Simulation summary

Experimentally, TlGaSe2 (C2/c) has a volume of 28.00 Å³/atom (diffraction). monoclinic thallium gallium selenide was studied in RPBE (remark: it relaxed far from the starting structure), where its cell volume per atom equals 33 A^3/atom. Ni2TiAl in Fm-3m was studied in LDA, where its total magnetic moment per atom equals 0.0 μB per atom.